Ca<sub>5</sub>S<sub>4</sub>Se (space group C2/m)
functional: PET-OMat-S (machine-learned potential)
cell volume per atom: 24 Å³/atom

SrRh<sub>2</sub>S<sub>6</sub> (space group P-31m)
functional: DFT (r2SCAN)
cell volume per atom: 20 Å³/atom

NiAs-type VS, at 2.5 GPa
functional: AM05
cell volume per atom: 13 Å³/atom
measured: VS (P63/mmc) at ambient pressure: volume 14.21 Å³/atom (diffraction)

Sc<sub>3</sub>Cu<sub>2</sub>Li (space group P4/mmm)
functional: WC
cell volume per atom: 18 Å³/atom

Mg<sub>4</sub>PdAg<sub>2</sub> (space group R-3m)
functional: HISS
cell volume per atom: 20 Å³/atom

CrMo3 (space group Fm-3m), at 5 GPa
functional: DFT (LDA)
cell volume per atom: 14 Å³/atom

ZnHgSSe (space group P3m1), -3% biaxial strain in the (10-10) plane
functional: hybrid DFT (HSE06)
cell volume per atom: 24 Å³/atom

SbTeSe<sub>3</sub> (space group P2<sub>1</sub>/m), at 6 GPa
functional: DFT (PBEsol)
cell volume per atom: 24 Å³/atom

Al<sub>5</sub>P<sub>4</sub>As (space group R-3m)
functional: TM
cell volume per atom: 16 Å³/atom

CoRhPt<sub>4</sub> (space group Cmmm)
functional: DFT (PBEsol)
cell volume per atom: 14 Å³/atom

Sr2HgAsSb (space group Cmc21), +0.5% biaxial strain in the (001) plane
functional: DFT (PBEsol)
cell volume per atom: 30 Å³/atom

In<sub>2</sub>AlPAs<sub>2</sub> (space group P3m1), at 1.5 GPa
functional: DFT (PBEsol)
cell volume per atom: 25 Å³/atom

Li<sub>2</sub>MgSnS<sub>4</sub> (space group I-4)
functional: DFT (r2SCAN)
cell volume per atom: 22 Å³/atom

Zr<sub>4</sub>InGaC<sub>2</sub> (space group R-3m)
functional: DFT (PBEsol)
cell volume per atom: 17 Å³/atom

IrCo<sub>2</sub>PdGa<sub>4</sub> (space group C2/m), R-3m order
functional: DFT (PBEsol)
cell volume per atom: 13 Å³/atom

HfTi2SnS8 (space group P3m1), at 1 GPa
functional: rVV10
cell volume per atom: 21 Å³/atom